Ag2GaBSe4 in I-42m
functional: PBEsol
average volume per atom: 21.5 A^3/atom

Pt₄RhCuTi₆ in Fmmm
functional: PBEsol
remark: doubtful: it relaxed to a cell whose proportions differ from the given one's by over 8%
DOS near E_F (about ±0.4 eV): 1.015 states/eV per atom

Ga3AlN2As2 in Pm, -2% biaxial strain in the (001) plane
functional: HSE06
theoretical E_gap: 0.00 eV

Fe3Se4 in P63/m, on the lattice of Ti3Se4
functional: LDA
magnetization M: 0.71 μB/atom
experiment: unstrained Fe3Se4 (ordered NiAs type, C2/m): saturation moment per atom 0.0986 μB

anti-K2NiF4-type Bi₂Ca₄O
functional: DD-r2SCANH
theoretical E_gap: 1.65 eV

AlMnLa₂O₆ in P4/mmm
functional: PBEsol
magnetization M: 0.28 μB/atom

InRu₄Zr₅ in P4/mmm, -2.4% [100] uniaxial strain
functional: HSE06
theoretical E_gap: 0.00 eV

Bi₂Ba₅OTe in P4/mmm
functional: PBEsol
K_0: 34 GPa

PtFeBa₂O₆ in Fm3̄m
functional: SevenNet-0 (machine-learned potential)
remark: without LO-TO splitting
maximum zone-center phonon frequency (no LO-TO splitting): 620 cm^-1

Ga₇As₄Sb₃ in R3, lattice parameters set to In₇As₄Sb₃ values
functional: r2SCAN
average nearest-neighbor distance: 2.674 angstrom
mean Ga-site bond distance (CN = 4): 2.730 angstrom

Nb2O5 in Pmma
functional: r2SCAN
electron effective mass m*: 0.56 m_e
experiment: Nb2O5 (phase not stated): electron mass 3 m_e (density-of-states)

Zn₄FeSc₂Ge₂ in I4/mmm, lattice parameters set to Sc₂FeAl₄Ge₂ values
functional: MACE-MPA-0 (machine-learned potential)
K_0: 99 GPa

CuNi in Pm3̄m
functional: r2SCAN
average volume per atom: 10.9 A^3/atom

Ba2OsP2 in I4/mmm, at 3 GPa
functional: r2SCAN
theoretical E_gap: 0.00 eV

MoCrP₈ in C2
functional: PET-OMat-S (machine-learned potential)
average volume per atom: 15.7 A^3/atom

Rb3CrO4 in I-42m, on the lattice of K3CrO4
functional: MGGAC
maximum local spin moment: 0.921 μB

rutile vanadium dioxide in P4₂/mnm, +3% [110] uniaxial strain
functional: vdW-DF
DOS near E_F (about ±0.2 eV): 0.520 states/eV per atom
spin polarization P close to the Fermi level: 98.09 %
maximum local spin moment: 1.094 μB

ZnAlInO₄ in R3m, lattice parameters set to InGaZnO₄ values
functional: PBEsol
minimum optical phonon frequency ω_min at the Γ point (imaginary modes negative): 94.12 cm^-1
mean high-frequency relative permittivity: 4.209
static refractive index n(0) averaged over directions: 2.052

TaAg₃SSe₃ in R3m, -1% (112̄0) biaxial strain
functional: r2SCAN
theoretical E_gap: 1.89 eV

GaV₂S₄ in I4₁/amd
functional: HSE06
magnetization M: 0.00 μB/atom

RhCrCoSe₄ in Cm, lattice parameters set to CoTiRhSe₄ values
functional: PBEsol+DMFT
highest long-lived on-site d-electron moment in the paramagnetic (PM) phase: 3.173 μB
maximum instantaneous local moment of a d shell: 3.423 μB

AgBiSe₂ in P4̄2₁m
functional: PET-OMat-S+D3(BJ) (machine-learned potential)
Voigt–Reuss–Hill shear modulus: 18.41 GPa
Young's modulus (Voigt–Reuss–Hill average): 48.31 GPa
elastic tensor component C11: 64.88 GPa
elastic tensor component C12: 44.37 GPa
elastic tensor component C13: 31.72 GPa
elastic tensor component C33: 49.64 GPa

C₆H₁₂Se₂ in P1̄, at p = 2 GPa
functional: HSE06+D3
theoretical lowest direct band-gap energy E_dir: 2.800 eV

niobium disulfide in P6₃mc
functional: PET-OMAD-S (machine-learned potential)
remark: doubtful: it includes the strain energy of another functional's geometry
E_form: -1.08 eV/atom
experiment: NbS2 (phase not stated): formation enthalpy -356 kJ/mol (298.15 K)

MgY2Se4 in Aem2
functional: r2SCAN
theoretical E_gap: 2.48 eV

Hf2ZrTiSe8 in P2, +1.6% biaxial strain in the (100) plane
functional: r2SCAN+D3(BJ)
strain energy: 5.242 meV/atom
⟨σ_∥⟩ (tension positive): 2.193 GPa

NbRh4Al in F-43m, on the lattice of NbCo4Al
functional: PBEsol
DOS near E_F (about ±0.2 eV): 0.680 states/eV per atom
Voigt–Reuss–Hill shear modulus: 186.9 GPa
Young's modulus (Voigt–Reuss–Hill average): 510.7 GPa
elastic tensor component C11: 836.5 GPa
elastic tensor component C12: 536.3 GPa
elastic tensor component C44: 216.5 GPa

C₁₂H₁₈P₂O₅ in P1, at p = 1.5 GPa
functional: r2SCAN+D3(BJ)
theoretical lowest direct band-gap energy E_dir: 2.027 eV

HfSiO4 in Cmmm
functional: PBEsol
minimum optical phonon frequency ω_min at the Γ point (imaginary modes negative): 140.4 cm^-1
mean high-frequency relative permittivity: 4.381
static refractive index n(0) averaged over directions: 2.093
experiment: HfSiO4 (phase not stated): electronic permittivity 3.8

Ruddlesden-Popper Sr2TiO4 in I4/mmm, +1% biaxial strain in the (001) plane
functional: PBEsol
average volume per atom: 13.6 A^3/atom
experiment: unstrained Sr2TiO4 (I4/mmm): volume 13.58 Å³/atom (diffraction)

CoPd4Zn in P4/mmm, at 3 GPa
functional: HSE06
theoretical E_gap: 0.00 eV

NbTaPbBaO₆ in F4̄3m
functional: HISS+SOC
theoretical E_gap: 0.00 eV